Calculated properties

Calculations on cubic AlO<sub>6</sub>Pb<sub>2</sub>Ta [Fm-3m, cubic] (in the Ba<sub>2</sub>AlTaO<sub>6</sub> lattice) with r2SCAN+rVV10 (remark: without LO-TO splitting) yield a highest phonon wavenumber at q = 0 (without LO–TO splitting) of 789 cm^-1.

With SevenNet-0 (machine-learned potential), we obtain for orthorhombic MgSn<sub>3</sub> [Cmmm, orthorhombic] (remark: without LO-TO splitting) a highest phonon wavenumber at q = 0 (without LO–TO splitting) of 86 cm^-1.

With MACE-MPA-0+D3(BJ) (machine-learned potential), we obtain for α-MgCl2 [R-3m] (+1.2% biaxial strain in the (0001) plane) (remark: without LO-TO splitting) a highest phonon wavenumber at q = 0 (without LO–TO splitting) of 316 cm^-1.

Calculations on monoclinic HfO<sub>7</sub>Sc<sub>2</sub>Si [Cm, monoclinic] with MACE-MPA-0+D3(BJ) (machine-learned potential) (remark: without LO-TO splitting) yield a highest phonon wavenumber at q = 0 (without LO–TO splitting) of 987 cm^-1.

With PBEsol, we obtain for cubic NZr [Fm-3m, cubic] (in the NbN lattice) (remark: without LO-TO splitting) a highest phonon wavenumber at q = 0 (without LO–TO splitting) of 613 cm^-1.

Calculations on rhombohedral AlAsGaSb [R3m, rhombohedral] with LDA (remark: without LO-TO splitting) yield a highest phonon wavenumber at q = 0 (without LO–TO splitting) of 360 cm^-1.

Calculations on hexagonal Ga<sub>2</sub>SSe [P6<sub>3</sub>mc, hexagonal] (biaxially strained by +0.75% in the (0001) plane) with PBE+D3(BJ) (remark: without LO-TO splitting) yield a highest phonon wavenumber at q = 0 (without LO–TO splitting) of 330 cm^-1. Experiment gives unstrained GaSe0.5S0.5 (alloy, layered hexagonal, P63/mmc) a highest zone-centre phonon of 340 cm⁻¹ (Raman spectroscopy).

Calculations on hexagonal HfN [P6<sub>3</sub>/mmc, hexagonal] (-3% equibiaxial strain in (0001), other strain components zero) with PET-MAD-S 1.6 (machine-learned potential) (remark: without LO-TO splitting) yield a highest phonon wavenumber at q = 0 (without LO–TO splitting) of 665 cm^-1.

Calculations on orthorhombic AsGaInSb [Pmm2, orthorhombic] (biaxially strained by -1.5% in the (001) plane) with PET-MAD-S 1.6 (machine-learned potential) (remark: without LO-TO splitting) yield a highest phonon wavenumber at q = 0 (without LO–TO splitting) of 230 cm^-1.

With PBEsol, we obtain for cubic CuPtTi [F-43m, cubic] (remark: without LO-TO splitting) a highest phonon wavenumber at q = 0 (without LO–TO splitting) of 238 cm^-1.

With PET-OMat-S (machine-learned potential), we obtain for monoclinic GaN<sub>8</sub>Sc<sub>4</sub>Y<sub>3</sub> [Pm, monoclinic] (remark: without LO-TO splitting) a highest phonon wavenumber at q = 0 (without LO–TO splitting) of 636 cm^-1.

With PBEsol, we obtain for rhombohedral NaSbTe<sub>2</sub> [R-3m, rhombohedral] (remark: without LO-TO splitting) a highest phonon wavenumber at q = 0 (without LO–TO splitting) of 164 cm^-1.

Calculations on MgAl2S4 [Fd-3m] with PET-OMat-S (machine-learned potential) (remark: without LO-TO splitting) yield a highest phonon wavenumber at q = 0 (without LO–TO splitting) of 413 cm^-1.

With PBE+D3(BJ), we obtain for monoclinic HfS<sub>4</sub>Zr [P2/m, monoclinic] (biaxially strained by +2% in the (100) plane) (remark: without LO-TO splitting) a highest phonon wavenumber at q = 0 (without LO–TO splitting) of 318 cm^-1.

With SevenNet-l3i5+D3(BJ) (machine-learned potential), we obtain for rhombohedral Al<sub>3</sub>O<sub>6</sub>Y [R3, rhombohedral] (remark: without LO-TO splitting) a highest phonon wavenumber at q = 0 (without LO–TO splitting) of 753 cm^-1.

Calculations on trigonal Au<sub>3</sub>CsSe<sub>2</sub> [P-3m1, trigonal] (-2.25% equibiaxial strain in (10-10), other strain components zero) with PBEsol (remark: without LO-TO splitting) yield a highest phonon wavenumber at q = 0 (without LO–TO splitting) of 248 cm^-1.

With MACE-MPA-0 (machine-learned potential), we obtain for tetragonal NbO<sub>6</sub>PbRu<sub>2</sub> [P4/mmm, tetragonal] (remark: without LO-TO splitting) a highest phonon wavenumber at q = 0 (without LO–TO splitting) of 858 cm^-1.

Calculations on 3R graphite (C) (biaxially strained by +1.5% in the (0001) plane) with rev-vdW-DF2 (remark: without LO-TO splitting) yield a highest phonon wavenumber at q = 0 (without LO–TO splitting) of 1466 cm^-1. When unstrained C (diamond, Fd-3m) is measured, the highest zone-centre phonon is 1332 cm⁻¹ (single crystal, T2g, Raman).

With PET-OMat-S (machine-learned potential), we obtain for trigonal CdMg<sub>2</sub>O<sub>4</sub>Zn [P3m1, trigonal] (+2% equibiaxial strain in (11-20), other strain components zero) (remark: without LO-TO splitting) a highest phonon wavenumber at q = 0 (without LO–TO splitting) of 576 cm^-1.

With r²SCAN, we obtain for cubic Ru<sub>2</sub>Th [Fd-3m, cubic] (biaxially strained by +2% in the (001) plane) (remark: without LO-TO splitting) a highest phonon wavenumber at q = 0 (without LO–TO splitting) of 237 cm^-1.

Calculations on TaNb3C2N2 [R-3m] with MACE-MPA-0 (machine-learned potential) (remark: without LO-TO splitting) yield a highest phonon wavenumber at q = 0 (without LO–TO splitting) of 599 cm^-1.

With PET-OMat-S (machine-learned potential), we obtain for InGaSb2 [P3m1] (-3% biaxial strain in the (0001) plane) (remark: without LO-TO splitting) a highest phonon wavenumber at q = 0 (without LO–TO splitting) of 200 cm^-1.

Calculations on cubic perovskite HfO<sub>3</sub>Sr (external pressure of 8 GPa) with rSCAN (remark: without LO-TO splitting) yield a highest phonon wavenumber at q = 0 (without LO–TO splitting) of 659 cm^-1.

With PBE, we obtain for InAlAsSb [Pmm2] (-0.5% biaxial strain in the (001) plane) (remark: without LO-TO splitting) a highest phonon wavenumber at q = 0 (without LO–TO splitting) of 320 cm^-1.

With PBEsol, we obtain for K2WO4 [C2/m] (+0.8% biaxial strain in the (001) plane) (remark: without LO-TO splitting) a highest phonon wavenumber at q = 0 (without LO–TO splitting) of 923 cm^-1. In experiments on unstrained K2WO4 (C2/m), the highest zone-centre phonon is 927 cm⁻¹ (powder, Raman spectroscopy).

Calculations on wurtzite InSb (biaxially strained by +2% in the (11-20) plane) with PET-OMat-S (machine-learned potential) (remark: without LO-TO splitting) yield a highest phonon wavenumber at q = 0 (without LO–TO splitting) of 158 cm^-1. In the lab, unstrained InSb (zincblende, F-43m) shows a highest zone-centre phonon of 179.6 cm⁻¹ (300 K, polarized micro-Raman).

Calculations on GeSi5N8 [Pm] (+3% uniaxial strain along [010], other dimensions held) with PET-MAD-S 1.6 (machine-learned potential) (remark: without LO-TO splitting) yield a highest phonon wavenumber at q = 0 (without LO–TO splitting) of 1003 cm^-1.

With PBEsol, we obtain for trigonal CdMgSe<sub>3</sub>Zn [P3m1, trigonal] (remark: without LO-TO splitting) a highest phonon wavenumber at q = 0 (without LO–TO splitting) of 298 cm^-1.

With CHGNet 0.3.0 (machine-learned potential), we obtain for a two-dimensional crystal of Te<sub>2</sub>W (ΔL/L<sub>0</sub> = +1.6% along the in-plane direction orthogonal to a shortest lattice vector, other dimensions clamped) (remark: without LO-TO splitting) a highest phonon wavenumber at q = 0 (without LO–TO splitting) of 180 cm^-1.

With PET-MAD-S 1.6 (machine-learned potential), we obtain for Sn5Ge2Si3 [R3m] (remark: without LO-TO splitting) a highest phonon wavenumber at q = 0 (without LO–TO splitting) of 443 cm^-1.

Calculations on MgPbS2 [P4/mmm] with PET-MAD-S 1.6 (machine-learned potential) (remark: without LO-TO splitting) yield a highest phonon wavenumber at q = 0 (without LO–TO splitting) of 196 cm^-1.

Calculations on tetragonal CuInPb<sub>2</sub> [P4/mmm, tetragonal] with MACE-MPA-0 (machine-learned potential) (remark: without LO-TO splitting) yield a highest phonon wavenumber at q = 0 (without LO–TO splitting) of 101 cm^-1.